When Al2InN3 (Cc, no. 9) is calculated with PBEsol, the hole effective mass (harmonic mean over directions) is 0.708 m_0.
When MgCd4Se5 (I-4m2, no. 119) is calculated with PET-MAD-S 1.6 (machine-learned potential), the c44 is 23.31 GPa, the Poisson's ratio (Hill) is 0.349, the polycrystalline longitudinal elastic wave velocity v_l is 3.692 km s⁻¹, the S-wave velocity of the polycrystalline material is 1.780 km s⁻¹ and the Debye temperature Θ_D from the average sound velocity is 195.5 K.
We ran r²SCAN on AlPr3C (Pm-3m, no. 221) and found that its volume per atom is 25.9 Å3/atom.
We ran HSE06@PBE on Ta2O5 (Pmmn, no. 59) and found that its calculated minimum vertical band gap is 4.703 eV. Experiment gives Ta2O5 (Amm2) a band gap of 4.0 eV (powder, diffuse reflectance).
We ran PBEsol on Zn2GeSiN4 (Pc) (-3% biaxial strain in the (010) plane) and found that its distance from zinc to the furthest atom in its first coordination sphere is 2.020 Å and its out-of-plane strain ε_⊥ for the (010) orientation is 2.125 %.
We ran PBE+D3(BJ) on In2SbAs (P4mm, no. 99) and found that its volume per atom is 25.6 Å3/atom.
We ran PBE on CuPb2O3 (Immm, no. 71) and found that its volume per atom is 15.6 Å3/atom.
When NiAg2Al5 (Pmm2) (-2.4% biaxial strain in the (001) plane) is calculated with PBEsol, the DOS near E_F (about ±0.2 eV) is 0.401 states/eV per atom, the E(ε) − E(0) is 4.403 meV/atom and the average in-plane normal stress (+ tensile, − compressive) is -1.400 GPa.
When smithsonite (ZnCO3) (R-3c) (-1.5% biaxial strain in the (10-10) plane) is calculated with PBE, the electron effective mass is 0.67 m_0.
We ran SevenNet-0 (machine-learned potential) on rock-salt CrN (Fm-3m) (-3% uniaxial strain along [111]) (remark: not the ground state) and found that its E(ε) − E(0) is -2.056 meV/atom and its uniaxial stress σ (positive in tension) is 2.398 GPa.
We ran PBEsol on W2MoO9 (Cmmm) (+1.5% biaxial strain in the (001) plane) (remark: doubtful: the gap is so narrow that the bands may be inverted) and found that its electron effective mass is 0.23 m_0.
We ran PBEsol on α-W2C (P-3m1, no. 164) (+1.6% (0001) biaxial strain, out-of-plane dimension fixed) and found that its frequency of the lowest Γ-point optical mode (negative values denote imaginary frequencies) is 130.6 cm-1.